Calculated properties

PET-OMat-S (machine-learned potential) gives Cd1 O4 S1 (Cmcm, #63) a volume per atom of 14 Å^3/atom. When Cd1 O4 S1 (Pmn21) is measured, the volume is 12.12 Å³/atom (diffraction).

LDA predicts that Hg1 S2 Zn1 (R3m, #160) has a min. optical phonon freq. at Γ (imag. as negative) of 37.24 cm^-1.

PBEsol gives Ge2 Ni3 Pt1 Si2 (Pm, #6) an a of 5.320 Å, a lattice parameter b of 3.456 Å, a unit-cell parameter c of 5.774 Å, a ρ of 8.957 g/cm^3, a nearest-neighbor distance averaged over all atoms of 2.327 Å and a β (conventional cell) of 90.39 °.

r2SCAN predicts that hcp Fe (P63/mmc) (+2.25% biaxial strain in the (10-10) plane) (remark: doubtful) has a volume per atom of 10 Å^3/atom. In experiments on unstrained Fe (Im-3m), the volume is 11.76 Å³/atom (298 K, diffraction).

PBE gives As1 Ta1 (P-6m2, #187) (-1.5% biaxial strain parallel to (0001)) a min. optical phonon freq. at Γ (imag. as negative) of 239.0 cm^-1.

optB88-vdW predicts that Cl4 Cs1 In1 (R-3m, #166) has a calculated VBM–CBM gap of 1.2 eV.

HSEsol predicts that BaFe2HfO6 (P4/mmm) has a maximum atom-resolved spin moment of 3.900 μB.

PBEsol predicts that hexagonal close-packed Tc (+1.2% [1-100] uniaxial strain) has an a of 2.744 Å, a unit-cell parameter c of 4.344 Å, a ρ of 11.58 g/cm^3, a nearest-neighbor distance averaged over all atoms of 2.679 Å, a shortest Tc–neighbor distance in the first coordination shell of 2.679 Å and a maximum first-shell bond length around technetium of 2.744 Å. When unstrained Tc (hcp, P63/mmc) is measured, a = 2.735, c = 4.388 Å and the density is 11400 kg/m³.

PBE gives monoclinic TiO a density of states N(E) averaged over approximately EF ± 0.2 eV of 0.356 states/eV per atom.

PBEsol gives an ultrathin sheet of Al2 Te4 Zn1 a density of states N(E) averaged over approximately EF ± 0.2 eV of 0.209 states/eV per atom.

MACE-MPA-0 (machine-learned potential) predicts that rock-salt NaF (+4.5% [001]/[110] shear strain) has a strain energy Es of 2.292 meV/atom and a stress in shear of 1.204 GPa.

PET-OMat-S (machine-learned potential) predicts that SrRuO3 (Pnma) has a volume per atom of 12 Å^3/atom. When SrRuO3 (Pnma) is measured, the volume is 12.08 Å³/atom (diffraction).